Simulation summary

At the HSE06 level, monoclinic Mg$_4$SeTe$_3$ (space group Pm) shows a computed smallest direct gap of 2.913 eV.
At the LDA level, BaLa2Hg3 (space group P4/mmm) shows a volume of 29.2 Å³/atom.
According to PBEsol, monoclinic KAgCdSe$_2$ (space group P2/c) has a hole mass (harmonic mean over directions) of 0.770 m_e, a shear modulus (Hill average) of 6.49 GPa, a Young's modulus (Hill average) of 17.49 GPa, a Poisson's ratio (Hill average) of 0.348, a longitudinal speed of sound in a polycrystal of 2.371 km/s and a transverse speed of sound in a polycrystal of 1.145 km/s.
According to HSE06, orthorhombic Cr$_3$WSi$_8$ (space group C222) has an elastic Debye temperature of 695.4 K.
At the PBEsol level, hcp Sc (space group P63/mmc) shows a resistivity from phonons at 300 K (in the basal plane) of 61.78 μΩ cm, a resistivity from phonons at 300 K (along c) of 23.58 μΩ cm, an electron-phonon coupling constant λ of 0.492 and an electrons' mean free path at 300 K of 2.345 nm. In the lab, it shows a resistivity of 70.9 μΩ cm (in the basal plane, 295 K, handbook value) and a resistivity of 26.9 μΩ cm (along c, 295 K, handbook value).
According to PBEsol, tetragonal Mg$_2$PbSe$_4$ (space group I$\bar{4}$2m) has a bulk modulus of 21 GPa.
At the PBEsol level, trigonal RbLaSnBr$_6$ (space group P312) ((11$\bar{2}$0) in-plane biaxial strain of -1%) shows an energy relative to the unstrained cell of 0.221 meV/atom and a mean in-plane stress, positive in tension of -0.087 GPa.
At the r2SCAN level, TaPt5 (space group C2/m) shows a formation energy of -0.56 eV/atom.
At the PET-OMat-S (machine-learned potential) level, hexagonal SrPd$_3$Au$_2$ (space group P6/mmm) shows a shear modulus (Hill average) of 41.64 GPa, a Young's modulus (Hill average) of 109.6 GPa, an elastic constant C11 of 140.4 GPa, an elastic constant C12 of 64.43 GPa, an elastic constant C13 of 75.13 GPa and an elastic constant C33 of 201.4 GPa.
At the SCAN+rVV10 level, Fr2RbBiH2F4 (space group I4/mmm) shows a volume of 23.1 Å³/atom.
At the r2SCAN+SOC level, rhombohedral Al$_5$P$_2$AsSb$_2$ (space group R3m) shows a hole mass (harmonic mean over directions) of 0.267 m_e.
At the DSH level, BeZn7S5Se3 (space group P3m1) shows a computed band gap of 3.37 eV.
According to PET-OMAD-S (machine-learned potential), tetragonal MgZnO$_2$ (space group P4/nmm) (under an applied pressure of 3 GPa) has a mean lattice thermal conductivity at 300 K of 12.12 W/(m K), a lattice thermal conductivity across the c axis at 300 K of 12.58 W/(m K), a lattice thermal conductivity along the c axis at 300 K of 11.19 W/(m K) and a mean lattice thermal conductivity at 300 K with a single isotope of each element of 12.38 W/(m K).
According to r2SCAN+D3(BJ), Mg2SeTe (space group P4/mmm) has an energy relative to the R3m structure of 31.49 meV/atom.
According to r2SCAN, cubic NiAlGe (space group F$\bar{4}$3m) (uniaxial strain ∥ [110]: +2.4%, transverse dimensions constant) has a lowest optical phonon at the zone centre (negative if imaginary) of 194.6 cm⁻¹.
At the r2SCAN level, hexagonal Ta$_4$C$_2$SiGe (space group P$\bar{6}$m2) shows a density of states within about 0.2 eV of the Fermi level of 0.301 states/eV per atom.
According to AM05, tetragonal In$_2$PdNi (space group P4/mmm) has a formation energy of -0.32 eV/atom.
According to r2SCAN, hexagonal Y$_3$IrPd$_2$Al$_3$ (space group P$\bar{6}$2m) has a volume of 19.7 Å³/atom.
According to mBEEF, trigonal tin selenide (SnSe) (space group P3m1) (at the lattice parameters of GeSe) has a density of states within about 0.2 eV of the Fermi level of 0.114 states/eV per atom.
At the PBEsol level, tetragonal AgCuAl$_2$Se$_4$ (space group I$\bar{4}$2m) shows a formation energy of -0.56 eV/atom.
At the mBEEF level, trigonal CsInCdBr$_6$ (space group P312) shows a volume of 40.1 Å³/atom.
At the r2SCAN+D3(BJ)-ATM level, trigonal BaTiP$_2$S$_8$ (space group P$\bar{3}$) ((0001) in-plane biaxial strain of +1.5%) (remark: doubtful) shows a mean electronic relative permittivity of 8.748 and a long-wavelength refractive index (mean over directions) of 2.958.
At the HSE06 level, monoclinic Ba$_2$ZnO$_2$Br$_2$ (space group C2/m) shows an elastic Debye temperature of 204.2 K.
At the PBEsol level, trigonal Mn$_3$HgS$_2$Te$_2$ (space group P3m1) (remark: not the ground state) shows a density of states within about 0.2 eV of the Fermi level of 0.481 states/eV per atom, a spin polarisation near the Fermi level of -65.69 % and a largest spin moment on one atom of 4.323 μB.
According to PBEsol, trigonal Ti$_3$Pt$_3$Ge$_2$Si (space group P3m1) has an elastic Debye temperature of 340.2 K.
According to PBEsol on HSE06 bands + SOC, GaAlTeS (space group P3m1) has a hole mobility at 300 K (in the basal plane) of 278.1 cm²/(V s), a hole mobility at 300 K (along c) of 0.397 cm²/(V s), a hole mobility at 300 K (in the strained plane, on average) of 278.1 cm²/(V s) and a hole mobility at 300 K (normal to the strained plane) of 0.397 cm²/(V s).
According to HSE12s, triclinic TaN$_2$F$_4$ (space group P$\bar{1}$) (uniaxial strain ∥ [001]: -1.5%) has a computed band gap of 0.00 eV.
According to PET-OMat-S (machine-learned potential), monoclinic TaNb$_5$N$_3$ (space group Cm) has a lowest optical phonon at the zone centre (negative if imaginary) of 117.6 cm⁻¹.
According to MACE-MPA-0 (machine-learned potential), orthorhombic Ba$_2$SnGe (space group Amm2) ((001) in-plane biaxial strain of +0.75%) (remark: without LO-TO splitting) has a highest zone-center phonon frequency of 141 cm-1.
According to MGGAC, orthorhombic Sr$_2$Ru$_4$Ge$_2$AsP (space group Amm2) (+2% biaxial strain in (100), no Poisson relaxation) (remark: doubtful) has a density of states within about 0.2 eV of the Fermi level of 0.439 states/eV per atom.
According to PBEsol, cubic CuGaGe (space group F$\bar{4}$3m) has an elastic constant C44 of 30.74 GPa, a Poisson's ratio (Hill average) of 0.375, a longitudinal speed of sound in a polycrystal of 4.254 km/s, a transverse speed of sound in a polycrystal of 1.901 km/s and an elastic Debye temperature of 252.4 K.
According to HSE06, cubic Ca$_2$SiGeO$_6$ (space group Fm$\bar{3}$m) has a computed band gap of 4.07 eV.